{"formula": "ordered Hf0.5Zr0.5SnS4", "case": "atomically thin sheet", "xc": "WC", "harmonic mean of the directional hole effective masses [mₑ]": 0.349}
{"formula": "ordered GaP0.25As0.25Sb0.5", "sg": "P3m1", "xc": "DFT-PBEsol", "incompressibility [GPa]": 61}
{"formula": "PdPtGe2", "sg": "Pmn2_1", "xc": "DFT-PBEsol", "heat of formation [eV atom⁻¹]": -0.52}
{"formula": "HfNbSe4", "case": "atomically thin sheet, +0.5% uniaxial strain in its plane, at right angles to a shortest lattice vector", "xc": "PBEsol+SOC", "work function Φ [eV]": 5.02}
{"formula": "Rb4TiPtH12", "sg": "P-3m1", "xc": "DFT-PBEsol", "ρ [g/cm³]": 3.566, "mean nearest-neighbour (NN) spacing [Å]": 2.005, "unit cell dimension a [Å]": 5.804, "lattice parameter c [Å]": 9.529, "mean radius of the first coordination shell around the hydrogen site [Å]": 1.736}
{"formula": "ordered Sn0.3125Ge0.6875", "sg": "Pmm2", "case": "+1.5% biaxial strain in the (010) plane, other dimensions held", "xc": "MACE-MPA-0 (machine-learned potential)", "strain energy Es [meV per atom]": 4.315, "avg. in-plane stress (+ = tension) [GPa]": 1.653}
{"formula": "NaMg14Nb", "sg": "P-6m2", "case": "-1.5% biaxial strain in the (11-20) plane", "xc": "DFT-PBE", "electronic density of states near the Fermi level (within about 0.4 eV) [states/eV per atom]": 0.518}
{"formula": "Si3GeN4SeO", "sg": "P1", "case": "-0.75% biaxial strain in the (100) plane", "xc": "revTPSS", "average electron effective mass [mₑ]": 0.67}
{"formula": "Ge3Hf3N8", "sg": "P-6", "case": "+2% biaxial strain in the (0001) plane, other dimensions held", "xc": "hybrid DFT (HSE06)", "theoretical minimum direct band gap [eV]": 2.768}
{"formula": "GeSiCSn", "sg": "Pmn21", "xc": "DFT-PBEsol", "unit cell dimension a [Å]": 3.104, "cell parameter along the b axis [Å]": 8.644, "lattice parameter c [Å]": 5.011, "ρ [g/cm³]": 5.718, "mean nearest-neighbour (NN) spacing [Å]": 2.139}
{"formula": "dhcp Al", "xc": "revPBE", "remark": "without LO-TO splitting", "highest Γ-point phonon frequency [cm-1]": 320}
{"formula": "rutile MnF2", "sg": "P42/mnm", "xc": "MACE-MPA-0 (machine-learned potential)", "cell volume per atom [Å^3/atom]": 13.9, "observed": "volume = 13.10 Å³/atom (diffraction)"}
{"formula": "wurtzite AlAs", "xc": "DFT-PBE", "min. optical phonon freq. at Γ (imag. as negative) [cm-1]": 70.66, "mean clamped-ion dielectric constant": 9.499, "observed": "AlAs (zincblende, F-43m): electronic permittivity = 8.16"}
{"formula": "ordered In0.5Ga1.5BP3", "sg": "P-4m2", "xc": "PET-OMAD-S (machine-learned potential)", "heat of formation [eV atom⁻¹]": -0.17}
{"formula": "ordered SnS1.25Se0.75", "sg": "R3m", "xc": "PET-OMAD-S (machine-learned potential)", "stiffness matrix element C44 [GPa]": 22.37, "Poisson's ratio (Hill)": 0.223, "longitudinal sound velocity vl (polycrystalline) [km/s]": 3.809, "transverse wave speed cT in a polycrystalline solid [km/s]": 2.274, "Debye temperature from elastic wave velocities [K]": 259.3}
{"formula": "Sr2TiN2F2", "sg": "I4/mmm", "case": "at 10 GPa", "xc": "DFT (LDA)", "cell volume per atom [Å^3/atom]": 13.1}
{"formula": "HgGaS2Cl", "sg": "P2/m", "xc": "DFT-PBE", "cell volume per atom [Å^3/atom]": 25.0}
{"formula": "ZrTiN2", "sg": "C2/m", "xc": "DFT-PBEsol", "cell volume per atom [Å^3/atom]": 10.6}
{"formula": "LiCrRu2", "sg": "Fm-3m", "case": "-0.5% biaxial strain in the (001) plane", "xc": "DFT-PBE", "electronic density of states near the Fermi level (within about 0.2 eV) [states/eV per atom]": 0.818, "average electron speed at the Fermi level [10⁵ m/s]": 3.460, "strain energy Es [meV per atom]": 0.581, "avg. in-plane stress (+ = tension) [GPa]": -1.432}
{"formula": "YAl3", "sg": "Fm-3m", "xc": "WC", "electronic density of states near the Fermi level (within about 0.2 eV) [states/eV per atom]": 0.595, "average electron speed at the Fermi level [10⁵ m/s]": 7.366}
{"formula": "spinel Sn3N4", "sg": "Fd-3m", "xc": "DFT-PBEsol", "ρ [g/cm³]": 7.406, "mean nearest-neighbour (NN) spacing [Å]": 2.122, "unit cell dimension a [Å]": 9.042, "mean radius of the first coordination shell around the tin site [Å]": 2.161, "observed": "density = 7.42 g/cm³ (γ, spinel), a = 9.037 Å (powder, neutron diffraction)"}
{"formula": "Fe3Co4Pt", "sg": "Cmmm", "xc": "AM05", "electronic density of states near the Fermi level (within about 0.2 eV) [states/eV per atom]": 0.683, "spin polarization near the Fermi level [%]": -49.60, "largest local magnetic moment (spin contribution) [μB]": 2.738}
{"formula": "CrN", "sg": "I4/mmm", "case": "-1.6% uniaxial strain along [110]", "xc": "revPBE", "magnetization M [Bohr magnetons per atom]": 0.00}
{"formula": "RuNiAl2", "sg": "P4/mmm", "case": "+1.2% uniaxial strain along [001]", "xc": "DFT-PBE", "Fermi-level density of states [states/eV per atom]": 0.343, "average electron speed at the Fermi level [10⁵ m/s]": 5.422, "uniaxial stress (+ tensile, − compressive) [GPa]": 2.902}